Simulation summary

formula, symmetry, system, experiment, theory, remark, result
orthorhombic titanium monosilicide, No. 65, -3% axial strain in the [001] direction, -, r2SCAN+rVV10, -, electronic DOS in a window of about ±0.2 eV centered on the Fermi energy 0.525 states/eV per atom; strain-induced change in total energy 8.969 meV atom⁻¹; axial stress under uniaxial loading (tensile positive) -6.282 GPa
monoclinic YScN2, No. 12, -, -, PW91, doubtful: the gap is so narrow that the bands may be crossed or inverted, calculated Eg 0.10 eV
Hg2STe, P-4m2, on the lattice of Cd2STe, -, PET-OMat-S (machine-learned potential), without LO-TO splitting, ω_max(Γ) 202 1/cm
trigonal SrCaCu2Sb2, No. 164, -, -, PBE, -, volume per atom 25.1 Å^3/atom
B2 AlRu, No. 221, -, "density 7.87 g/cm³ (CsCl type (B2), theoretical density), a = 2.992 Å (quoted from Fleischer et al.)", PBEsol, -, calculated density 8.069 g/cm^3; average nearest-neighbour interatomic distance 2.577 angstrom; a-axis length 2.976 angstrom; ⟨d⟩ from the Al site to its 8 NNs 2.577 angstrom
monoclinic GeSi7, No. 6, shear strain of +3% between the [010] and [100] directions, -, LDA, doubtful: the gap is so narrow that the bands may be crossed or inverted, calculated Eg 0.14 eV
tetragonal LaYGa2O6, No. 123, -, -, HSE06@PBE, -, calculated Eg 4.74 eV
monoclinic SnSiO4, No. 4, -1.5% axial strain in the [001] direction, -, PBE, -, strain-induced change in total energy 0.346 meV atom⁻¹; axial stress under uniaxial loading (tensile positive) -0.386 GPa
rhombohedral In5NP2As2, No. 160, -, -, PET-MAD-S 1.6 (machine-learned potential), -, bulk modulus B 67 GPa
trigonal Pb3S2Se, No. 164, "biaxial ε∥ = -3%, (0001) plane", -, PBEsol, -, volume per atom 25.8 Å^3/atom
rhombohedral Tl3SbS3, No. 160, shear strain of +6.75% between the [0001] and [1-100] directions, "unstrained Tl3SbS3 (R3m): hole mass 0.88 m_e (heavy holes, 10 K, from exciton line shapes in wavelength-modulated reflection)", PBEsol, -, directionally averaged hole effective mass (harmonic mean) 0.318 mₑ; strain-induced change in total energy 3.181 meV atom⁻¹; shearing stress 0.548 GPa
Ag4CuPdIn2, Pmm2, -, -, vdW-DF-C09, -, electronic DOS in a window of about ±0.2 eV centered on the Fermi energy 0.316 states/eV per atom
rock-salt aluminum nitride, -, "biaxial ε∥ = -0.8%, (111) plane", unstrained AlN (P63mc): volume 10.43 Å³/atom (diffraction), PET-MAD-S 1.6 (machine-learned potential), -, volume per atom 8.1 Å^3/atom
Fe3NiB4, Imm2, -1.2% biaxial strain in the (010) plane, -, PBEsol, -, volume per atom 7.7 Å^3/atom
orthorhombic cobalt monoboride, No. 62, -, -, PBE, doubtful: it includes the strain energy of another functional's geometry, formation enthalpy -0.40 eV atom⁻¹
orthorhombic Hf2ZrCr2Si3, No. 63, -, -, PBE, -, volume per atom 16.0 Å^3/atom